DFT (PBE) run on rhombohedral K2Sn2O3 (R-3m) finished: lattice constant a = 6.141 Å, lattice constant c = 14.44 Å, density = 3.841 g/cm³, mean distance to the nearest neighbour = 2.345 Å, mean distance from K to its 6 nearest neighbours = 3.030 Å; vs measured: a = 6.001, c = 14.327 Å (single crystal, single-crystal X-ray diffraction), density 3.98 g/cm³ (rhombohedral)